DFT results

| crystal | symmetry | theory | remark | maximum atomic magnetic moment μ_max [μ_B] | spontaneous magnetization [T] | lowest energy among non-FM spin configurations, referenced to FM [meV per magnetic atom] | lab value |
|---|---|---|---|---|---|---|---|
| NaLaEuF6 | P3 | r2SCAN meta-GGA | the magnetic order is undecided | 6.76 | 0.64 | 0.0 | - |
| FeVO4 | I-4 | r2SCAN+U | - | 3.78 | 0.00 | -19.4 | FeVO4 (P-1): ordered moment 4.51 μB (for Fe, the largest of three sites, along the ellipse's major axis, at 2 K, by neutron diffraction) |